First-principles data

Hf3 N4 Sc2 (P-3m1), (10-11) slab, 8.1 Å thin film / r2SCAN / density of states within about 0.2 eV of the Fermi energy: 0.395 states/eV per atom
B4 Cr1 W3 (Imm2), (010) slab, 7.7 Å thin film / LDA / density of states within about 0.2 eV of the Fermi energy: 0.664 states/eV per atom / spin polarisation near the Fermi level: 7.70 % / largest atomic spin magnetic moment: 2.083 μB
Mg1 Pt1 Rh1 Sc1 (F-43m) / LDA / density of states within about 0.2 eV of the Fermi energy: 0.481 states/eV per atom / average Fermi velocity: 4.261 10⁵ m/s
Mo1 Nb1 W2 (Fm-3m), (110) slab, 11.2 Å thin film / PBEsol / density of states within about 0.2 eV of the Fermi energy: 0.700 states/eV per atom
Al1 Ta1 Ti1 W1 (F-43m), (110) slab, 9.0 Å thin film / r²SCAN+SOC / density of states within about 0.2 eV of the Fermi energy: 0.564 states/eV per atom
nickel monoboride (NiB) (Pnma), (010) slab, 8.9 Å thin film / r2SCAN / density of states within about 0.2 eV of the Fermi energy: 0.356 states/eV per atom
Mg2IrSi2 (P4/mbm) / MS1 / density of states within about 0.2 eV of the Fermi energy: 0.144 states/eV per atom
C2 Y3 (R-3m), (11-20) slab, 5.4 Å thin film / vdW-DF3-opt2 / density of states within about 0.2 eV of the Fermi energy: 0.502 states/eV per atom
Co2Pt2Ni3 (C2/m), (100) surface, 12.0 Å film / BEEF-vdW / density of states within about 0.2 eV of the Fermi energy: 1.150 states/eV per atom / spin polarisation near the Fermi level: -77.23 % / largest atomic spin magnetic moment: 1.946 μB
C1 Ti2 V1 (P63/mmc) / AM05 / density of states within about 0.2 eV of the Fermi energy: 1.105 states/eV per atom
MgYPd (P-62m), (10-10) surface, 6.4 Å film / r2SCAN / density of states within about 0.2 eV of the Fermi energy: 0.790 states/eV per atom
Zr2Ag3 (P4/nmm), (100) surface, 7.0 Å film / WC / density of states within about 0.2 eV of the Fermi energy: 1.021 states/eV per atom
CaRhP (P213), (001) surface, 9.2 Å film / PBEsol / density of states within about 0.2 eV of the Fermi energy: 0.593 states/eV per atom
Ag3 Au2 Pd2 (C2/m) / SCAN+rVV10 / density of states within about 0.2 eV of the Fermi energy: 0.299 states/eV per atom
N4 Y1 Zr4 (I4/m), (001) slab, 4.5 Å thin film / WC / density of states within about 0.2 eV of the Fermi energy: 0.385 states/eV per atom
Ga3 La1 Ni1 (I-4m2), (100) slab, 8.4 Å thin film / HSE06 / density of states within about 0.2 eV of the Fermi energy: 0.311 states/eV per atom
4Hb-tantalum disulfide, ultrathin sheet, 3-layer / r2SCAN / density of states within about 0.2 eV of the Fermi energy: 0.532 states/eV per atom
Co1 Nb1 (P63/mmc), (10-10) slab, 12.9 Å thin film / HSE06 / density of states within about 0.2 eV of the Fermi energy: 0.800 states/eV per atom
Ge2 Lu1 Mn2 (I4/mmm) / HSE06 / density of states within about 0.2 eV of the Fermi energy: 0.323 states/eV per atom / spin polarisation near the Fermi level: -22.84 % / largest atomic spin magnetic moment: 3.635 μB; vs observed: ordered moment 2.32 μB (polycrystal, for Mn, 2 K, neutron powder diffraction)
B2 Fe2 Ho1 (I4/mmm) / optB86b-vdW+U / density of states within about 0.2 eV of the Fermi energy: 0.778 states/eV per atom / spin polarisation near the Fermi level: -40.68 % / largest atomic spin magnetic moment: 3.962 μB
B1 P2 Ru3 Sc3 (P-62m), (10-10) slab, 11.3 Å thin film / r²SCAN+SOC / density of states within about 0.2 eV of the Fermi energy: 0.431 states/eV per atom
Pb2 U1 (Cmmm), (100) slab, 4.5 Å thin film / PBEsol / density of states within about 0.2 eV of the Fermi energy: 1.674 states/eV per atom / spin polarisation near the Fermi level: 30.89 %
Ag6Al (R-3), (11-20) surface, 11.3 Å film / r2SCAN / density of states within about 0.2 eV of the Fermi energy: 0.302 states/eV per atom
As1 Mo2 P3 (Cm) / PBEsol / density of states within about 0.2 eV of the Fermi energy: 0.167 states/eV per atom
Ag2 Au1 Pt1 (R-3m) / PBEsol / density of states within about 0.2 eV of the Fermi energy: 0.339 states/eV per atom / average Fermi velocity: 9.552 10⁵ m/s / G_VRH: 47.06 GPa / VRH-averaged elastic modulus E: 129.3 GPa / C11: 277.1 GPa / C12: 142.0 GPa
Al2 Au1 Sc3 (P4/mmm), (110) slab, 9.6 Å thin film / r2SCAN / density of states within about 0.2 eV of the Fermi energy: 0.775 states/eV per atom
Sc2RuIr (Fm-3m), (110) surface, 9.0 Å film / HSE06 / density of states within about 0.2 eV of the Fermi energy: 0.586 states/eV per atom
HfTiNb2Ge2 (I4mm) / r2SCAN / density of states within about 0.2 eV of the Fermi energy: 0.486 states/eV per atom
Al1 Sb2 Ti8 (C2/m), (110) slab, 11.8 Å thin film / HSE06 / density of states within about 0.2 eV of the Fermi energy: 0.671 states/eV per atom
La3Pd2NiSn3 (P-62m), (10-10) surface, 19.7 Å film / PBEsol / density of states within about 0.2 eV of the Fermi energy: 0.439 states/eV per atom
Hf2 Mg3 (R-3m), (11-20) slab, 11.1 Å thin film / PBEsol / density of states within about 0.2 eV of the Fermi energy: 0.711 states/eV per atom
Ba4 Ca3 Sr2 (C2/m) / HISS / density of states within about 0.2 eV of the Fermi energy: 1.322 states/eV per atom